DFT results

rock-salt PbTe (space group Fm-3m) | GGA-PBE (remark: without LO-TO splitting) | top zone-centre optical mode 25 cm⁻¹; vs experimental value: highest zone-centre phonon 25.81 cm⁻¹ (rocksalt, single crystal, 100 K, inelastic neutron scattering)
C49 hafnium disilicide | SCAN | atomic volume 16.0 Å^3/atom; vs experimental value: volume 16.23 Å³/atom (diffraction)
NbTi3Si4 (space group Pmmm), under biaxial strain of +1.5% in the (001) plane | PET-OMat-S (machine-learned potential) | atomic volume 15.3 Å^3/atom
Ru (space group Fm-3m) | GGA-PBEsol | D(E) averaged from about 0.2 eV below to about 0.2 eV above EF 1.022 states/eV per atom | average electron speed at the Fermi level 7.088 10⁵ m/s
TiWN2 (space group P4/mmm) | GGA-PBEsol | mass density 11.18 g/cm^3 | mean NN distance 2.121 Å | unit cell dimension a 3.015 Å | cell length c 4.242 Å | average Ti-site bond length (6 nearest neighbors) 2.128 Å
cubic SrTiO3 (space group Pm-3m), +2% biaxial strain in the (001) plane | HSE06 hybrid DFT | calculated bandgap 3.08 eV; vs experimental value: unstrained SrTiO3 (perovskite, Pm-3m): band gap 3.25 eV (ellipsometry)
NaLaScNbO6 (space group C2/m), +2% strain applied along the [100] axis | PET-OMAD-S+D3(BJ) (machine-learned potential) | strain energy per atom 3.334 meV per atom | uniaxial tensile stress (negative in compression) 4.218 GPa
GaBNP (space group P3m1), at 0.5 GPa | DFT-LDA | atomic volume 12.7 Å^3/atom